First-principles data

Compound  Symmetry  Case  Theory  Volume [Å³/atom]  observed
Cs2BiCrS4  No. 166  -  r2SCAN+rVV10  26.2  -
Y(CN2)I  No. 11  -  r2SCAN+rVV10  19.1  -
Y3MnN  No. 221  -  r²SCAN  22.5  -
SrBC2Cl  Ama2  -  r²SCAN  17.0  -
Pd2CdIn  No. 225  -  r²SCAN  17.1  -
In2TiBr6  Fm-3m  -  r2SCAN+rVV10  29.5  -
MoCr2C2  No. 63  spin-unpolarized  r²SCAN  9.7  -
B1 ThAs  -  -  r²SCAN  27.2  volume = 26.62 Å³/atom (diffraction)